Computed values

Task: estimate the rigid-ion Morse (force field) result for ordered Si₀.₅Ge₀.₅O₂ (space group Cmmm).
Answer: atomic volume 8.9 Å³/atom

In experiments on CdTe (F-43m), the volume is 34.01 Å³/atom (diffraction).
Q: What does PET-MAD-S 1.6 (machine-learned potential) give for CdTe (space group P6₄22)?
A: The atomic volume is 31.4 Å³/atom.

Q: What does MACE-MPA-0 (machine-learned potential) give for SnGe2WO8 (space group Cmm2)?
A: The atomic volume is 11.1 Å³/atom.

Task: estimate the SevenNet-0 (machine-learned potential) result for WPb₂ (space group P6₂22) (remark: doubtful: it relaxed to a cell whose proportions differ from the given one's by over 8%).
Answer: atomic volume 24.5 Å³/atom